Simulation summary

* CuInSnS4 (space group Imma): HSE06 calculated lowest direct bandgap 1.50 eV, calculated band gap including spin-orbit coupling 1.31 eV [experiment: CuInSnS4 (I-4): band gap = 1.4 eV (nanostructure, UV-vis absorption); CuInSnS4 (alloy, Fd-3m): band gap = 1.58 eV (80 K, photoluminescence)]